How well do first-principles methods describe C6H7Cl2N (P21/c)?

Volume
- experiment: 11.51 Å³/atom (133 K, diffraction)
- calculated, r²SCAN+rVV10: 11.12 Å³/atom